DFT results

formula, space group, case, theory, remark, result, measured
gamma titanium aluminide, -, under biaxial strain of -1.5% in the (001) plane, GGA-PBEsol, -, "resistivity times mean free path, ρλ (in the basal plane) 7.719 10⁻¹⁶ Ω m²; resistivity times mean free path, ρλ (along c) 9.691 10⁻¹⁶ Ω m²; mean in-plane stress, positive in tension -2.489 GPa", -
rocksalt strontium oxide, -, at a pressure of 3 GPa, GGA-PBEsol, -, lattice constant a 5.083 Å; density 5.240 g/cm³; mean distance to the nearest neighbour 2.542 Å; shortest distance from O to its first shell of neighbours 2.542 Å; longest distance from O to its first shell of neighbours 2.542 Å; change in volume -2.942 %, "SrO (cubic, Fm-3m) at ambient pressure: density = 4.99 g/cm³ (single crystal, 300 K); SrO (rocksalt, Fm-3m) at ambient pressure: a = 5.16 Å (298 K)"
SrMg3O4, Pm-3m, -, GW (G₀W₀@PBEsol), -, calculated band gap 3.87 eV, -
BaV2H2, P-3m1, -, MACE-MPA-0 (machine-learned potential), -, volume 17.9 Å³ per atom, -
Y2AlN3, P-3m1, -, rSCAN, -, volume 12.4 Å³ per atom, -
B1 strontium telluride, -, at a pressure of 4 GPa, r²SCAN, -, volume 34.3 Å³ per atom, -
ordered Mg0.5Zn0.5Te, R3m, -, GGA-PBEsol, -, density 4.678 g/cm³; mean distance to the nearest neighbour 2.671 Å; lattice constant a 4.406 Å; lattice constant c 21.84 Å; mean distance from the Mg site to its 4 nearest neighbours 2.757 Å, -
PtCuAl3, P3m1, in the unit cell of CoCuAl3, GGA-PBE, -, density of states within about 0.2 eV of the Fermi level 0.203 states/eV per atom, -
α-titanium, P63/mmc, under biaxial strain of +1.6% in the (0001) plane, MEAM (force field), -, lowest optical phonon at the zone centre (negative if imaginary) 174.8 cm⁻¹, -
VTiC, R3m, -, GGA-PBEsol, -, lowest optical phonon at the zone centre (negative if imaginary) 261.3 cm⁻¹, -
InAlPAs, P3m1, -, GGA-PBEsol, -, shear modulus (Hill average) 34.27 GPa; Young's modulus (Hill average) 88.29 GPa; elastic constant C11 119.2 GPa; elastic constant C12 49.87 GPa; elastic constant C13 36.50 GPa, -
lithium oxide, Fm-3m, under biaxial strain of +2% in the (001) plane, rigid-ion Morse (force field), -, volume 8.4 Å³ per atom, unstrained Li2O (Fm-3m): volume = 8.22 Å³/atom (diffraction)
BAsO4, I-4, on the lattice of BPO4, r2SCAN+D4, -, calculated smallest direct gap 5.438 eV, -
CuAl, R-3m, -, PET-OMAD-S (machine-learned potential), without LO-TO splitting, highest zone-center phonon frequency 340 cm⁻¹, -
Mo3Ru2Al, P4/mmm, -, PET-OMat-S (machine-learned potential), -, volume 14.9 Å³ per atom, -
rock-salt LaS, Fm-3m, -2.4% biaxial strain in the (001) plane, GGA-PBEsol, without LO-TO splitting, highest zone-center phonon frequency 303 cm⁻¹, -